First-principles data

According to revPBE, rhombohedral GaF3 has a mean atomic volume of 13 Å^3/atom. Experiment gives it a volume of 11.77 Å³/atom (293 K, diffraction).
At the r2SCAN level, greenockite (CdS) shows a mean atomic volume of 25 Å^3/atom. When it is measured, the volume is 25.12 Å³/atom (diffraction).
At the HSE06 level, alpha-BaZn2As2 (space group Pnma) shows a mean atomic volume of 23 Å^3/atom. As measured, it has a volume of 23.19 Å³/atom (diffraction).
According to PBE, lacunar spinel GaMo4S8 (space group F-43m) has a mean atomic volume of 18 Å^3/atom. As measured, it has a volume of 17.77 Å³/atom (diffraction).